Calculated properties

* YAl2 (Fd-3m): LDA elastic tensor component C33 190 GPa, elastic tensor component C44 61.8 GPa, elastic tensor component C66 61.8 GPa
* monoclinic Ca4LaO(BO3)3 (lanthanum calcium oxoborate) (Cm, #8): vdW-DF2 elastic tensor component C33 147 GPa, elastic tensor component C44 32.3 GPa, elastic tensor component C66 45.0 GPa
* H-phase Ti2AlC: r²SCAN+rVV10 elastic tensor component C33 298 GPa, elastic tensor component C44 121 GPa, elastic tensor component C66 131 GPa
* monoclinic ZrO2 (P21/c): PBE0 elastic tensor component C33 286 GPa, elastic tensor component C44 87.7 GPa, elastic tensor component C66 130 GPa
* Zr2InC MAX phase (P63/mmc): HSEsol elastic tensor component C33 252 GPa, elastic tensor component C44 86.1 GPa, elastic tensor component C66 109 GPa
* hexagonal vanadium diboride: RPBE elastic tensor component C33 464 GPa, elastic tensor component C44 213 GPa, elastic tensor component C66 272 GPa
* corundum-type V2O3 (R-3c): r²SCAN0 elastic tensor component C33 364 GPa, elastic tensor component C44 106 GPa, elastic tensor component C66 105 GPa; vs experiment: C33 332 GPa (trigonal, single crystal, 293 K, ultrasonic), C44 80 GPa (high-temperature metallic phase, 273 K)
* matlockite-type strontium chloride fluoride: r²SCAN+D3 elastic tensor component C33 80.3 GPa, elastic tensor component C44 31.1 GPa, elastic tensor component C66 33.5 GPa; vs experiment: C33 76.8 GPa (ultrasonic and Brillouin scattering), C44 28.7 GPa (ultrasonic and Brillouin scattering), C66 31.5 GPa (ultrasonic and Brillouin scattering)